DFT results

Experimentally, Ag2SO4 (Fddd) has a volume of 13.40 Å³/atom (diffraction). At the HSE level, orthorhombic Ag2SO4 (Fddd) shows a V/N of 14.2 A^3/atom.
According to AM05, PrPt (Pnma) has a V/N of 23.7 A^3/atom.
According to HSE06+D3, SnF4 (I4/mmm) has a calculated energy gap of 5.76 eV.
According to r2SCAN+rVV10, inverse Heusler Fe2CoSi (F-43m) has a V/N of 10.7 A^3/atom.
As measured, Tl2Cd2(SO4)3 (P213) has a = 10.385 Å (langbeinite). At the vdW-DF2 level, Tl2Cd2(SO4)3 (P213) shows a cell parameter a of 10.657 Å.
According to B3LYP, Sc3CrO6 (R-3) (remark: the highest polar mode's) has an ω_TO(Γ) of 630 cm⁻¹.
Experiment gives FeB (Pnma) a formation enthalpy of -73 kJ/mol, or -0.3783 eV/atom (quoted from thermochemical reference data). According to revTPSS, beta-iron monoboride (Pnma) has an E_f of -0.42 eV per atom.
At the B3LYP level, Na3Sn2ClF6 (R-3c) (r²SCAN-relaxed geometry) shows a calculated minimum direct band gap of 4.92 eV.
According to r2SCAN+D3, platinum has a net spin moment of 0.00 μB/atom.
Measurements on GdScS3 (Pnma) find a band gap of 2.1 eV (optical band gap). According to r2SCANh, GdScS3 (Pnma) has a calculated energy gap of 2.80 eV.
In the lab, Zn3P2 (P42/nmc) shows a = 8.1, c = 11.45 Å (tetragonal). At the B3LYP level, tetragonal trizinc diphosphide shows a cell parameter a of 8.240 Å and a cell parameter along the c axis of 11.679 Å.
At the r2SCAN+D4 level, FeTe2O5Br (P21/c) shows a cell parameter a of 13.414 Å, a unit-cell edge length b of 6.597 Å, a cell parameter along the c axis of 14.304 Å and a lattice parameter β of 108.18 deg.
In experiments on KF (Fm-3m), the zone-centre LO phonon is 326 cm⁻¹ (cubic). At the BLYP level, potassium fluoride (Fm-3m) shows a highest zone-center phonon frequency with LO-TO splitting of 297 cm⁻¹ and a LO phonon frequency at Γ of 297 cm⁻¹.
At the revPBE+D3 level, stibnite diantimony trisulfide (remark: the highest of several in any direction) shows a LO phonon frequency at Γ of 327 cm⁻¹.
When Na3Si17 (Fd-3m) is measured, the Debye temperature is 575 K (type-II clathrate, calorimetric, heat capacity). According to optB86b-vdW, type-II clathrate Na3Si17 has a longitudinal sound velocity of 7.76 km s⁻¹, a transverse sound speed c_T of 4.45 km s⁻¹ and a Debye temperature of 541 K.
In the lab, HoPt3 (Pm-3m) shows a = 4.058 Å (ordered Cu3Au type). According to GGA-PBE, HoPt3 (Pm-3m) has a cell parameter a of 4.108 Å.
In the lab, ErFeO3 (Pnma) shows a volume of 11.15 Å³/atom (diffraction). According to RPBE, erbium ferrite (Pnma) has a V/N of 11.6 A^3/atom.
Experimentally, CsBi4Te6 (C2/m) has a band gap of 0.1 eV (powder, 295 K, infrared diffuse reflectance). According to r²SCAN, CsBi4Te6 (C2/m) has a calculated minimum direct band gap of 0.61 eV.
As measured, Cs3Sb2Br9 (P-3m1) has a = 7.902, c = 9.712 Å (layered vacancy-ordered perovskite, 300 K, powder XRD). At the GGA-PBE level, caesium antimony bromide (P-3m1) shows a cell parameter a of 8.149 Å and a cell parameter along the c axis of 9.958 Å.
According to r2SCAN+rVV10, ThOS (P4/nmm) has a cohesion energy of 7.50 eV per atom.
As measured, Cu3VS4 (P-43m) has a = 5.391 Å (X-ray diffraction). According to HSEsol, sulvanite Cu3VS4 (P-43m) has a cell parameter a of 5.372 Å.
At the revPBE level, bixbyite-type dithulium trisulfide shows an E_f of -2.04 eV per atom.
According to rVV10, DyCuGe (P63mc) has an E_f of -0.65 eV per atom.
At the r2SCAN+U level, BaCoF4 (Cmc21) shows an E_f of -3.29 eV per atom.